First-principles data

## PtBi2 (platinum dibismuthide) (space group I4/mmm)
r²SCAN+rVV10 results
computed energy gap: 0.00 eV
experimental value: PtBi2 (phase not stated): band gap 0 eV (a metal, no gap)

## KCdSb (space group P4/nmm)
DFT-PBE results
computed energy gap: 0.00 eV

## Ti4InAlO2 (space group P-6m2), (10-10) in-plane biaxial strain of +1.6%
DFT-PBE results
computed energy gap: 0.00 eV

## RuCo3NiSi10 (space group Cm), at 8 gigapascals
DFT (LDA) results
computed energy gap: 0.00 eV

## CsKPb2Cl6 (space group P4/mmm)
HSE06@PBE results
computed energy gap: 2.52 eV

## Cs2AgBiIBr5 (space group I4mm), at 6 gigapascals
HSE06@PBE results
computed energy gap: 1.49 eV

## HfTaS2Se2 (space group P3m1)
optB88-vdW results
computed energy gap: 0.00 eV

## hexagonal boron nitride, -1% [1-100] uniaxial strain
non-SCC DFTB+LJ (tight binding) results
remark: doubtful: the cell may not be fully relaxed
computed energy gap: 3.41 eV
experimental value: unstrained BN (hexagonal, P63/mmc): band gap 5.95 eV (single crystal, direct)

## SrAl2ZrO6 (space group P4/mmm)
GW (G0W0 from PBE) results
computed energy gap: 3.10 eV

## 1T-molybdenum diselenide
rev-vdW-DF2 results
computed energy gap: 0.00 eV
experimental value: MoSe2 (layer-type, P63/mmc): band gap 1.1 eV

## NaNbS2 (space group P6_3/mmc)
PW91 results
computed energy gap: 0.61 eV

## YTlBr4 (space group Cmmm), +2.25% [001] uniaxial strain, lateral dimensions fixed
DFT-PBEsol results
computed energy gap: 2.90 eV

## ordered Ge0.125Si0.875 (space group Amm2), (100) in-plane biaxial strain of -0.5%
DFT-PBEsol results
computed energy gap: 0.37 eV

## Au4SnBi (space group R3), at 8 gigapascals
LAK results
computed energy gap: 0.00 eV

## H2SeO3 (space group P1), at 6 gigapascals
PBEsol+D3(BJ) results
computed energy gap: 3.22 eV

## InGaS3 (space group C2/m)
HSE06@PBE results
computed energy gap: 1.73 eV
experimental value: InGaS3 (P61): band gap 2.73 eV (imaging spectroscopic ellipsometry)

## InGaSSe, two-dimensional crystal
DFT-HSE06 results
computed energy gap: 2.21 eV

## α-SnCN2H5I3 (space group Amm2), +3% [010] uniaxial strain, lateral dimensions fixed
HSE06@PBE results
computed energy gap: 1.32 eV

## ZrTiCo2Bi2 (space group P-4m2), keeping the ZrTiCo2Sb2 lattice
DFT-r2SCAN results
computed energy gap: 1.09 eV

## TaO2F (tantalum dioxyfluoride) (space group P4_2/mmc), at 4.5 gigapascals
DFT-PBE results
computed energy gap: 2.13 eV
experimental value: TaO2F (Pm-3m) at ambient pressure: optical gap 4.1 eV (powder, diffuse reflectance)

## TiSiC2 (space group P63mc), at 12 GPa
DFT-PBE results
computed energy gap: 0.97 eV

## SnGe2SiO8 (space group P-1)
HSE06@PBE results
computed energy gap: 3.69 eV

## Ti8CN3 (space group C222), (001) in-plane biaxial strain of +3.6%
MS2 results
computed energy gap: 0.00 eV

## SrAl2TaO6 (space group P4/mmm), at 2 gigapascals
DFT-PBE results
computed energy gap: 0.00 eV

## CoI2 (cobalt(II) iodide) (space group P-3m1), at 1 gigapascals
DFT (LDA) results
computed energy gap: 0.00 eV

## Cd2SeTe (space group P3m1), +3% biaxial strain in the (0001) plane
PBE0@PBE results
computed energy gap: 1.51 eV

## SnGe5N8 (space group F-43m), -1.6% uniaxial strain along [001]
HSE06@PBE results
computed energy gap: 2.55 eV

## Ga2AlN3 (space group P3m1), ordered P3m1 structure with 33% unlike-atom pairs
revPBE results
computed energy gap: 2.57 eV
experimental value: Ga2AlN3 (alloy, P63mc): band gap 4.09 eV (film, photoluminescence peak)

## Cs2LiScCl6 (space group R-3m), (10-10) in-plane biaxial strain of +2.4%
WC results
computed energy gap: 3.78 eV

## tetragonal lead titanate, (001) in-plane biaxial strain of -1.2%
DFT-PBE results
remark: doubtful: it relaxed to a cell whose proportions differ from the given one's by over 8%
computed energy gap: 1.93 eV

## NbOBrI, two-dimensional crystal, biaxially strained in plane by -1.5%
SCAN results
computed energy gap: 1.13 eV

## FePO4 (iron phosphate) (space group Cmcm), magnetic ordering: ferromagnetic
DFT-r2SCAN results
computed energy gap: 0.53 eV